Benchmark for P4S3I2 (P-1)

Volume
- calculated, r2SCAN+rVV10: 28.91 Å³/atom
- experiment: 28.89 Å³/atom (180 K, diffraction)
- experiment: 29.18 Å³/atom (diffraction)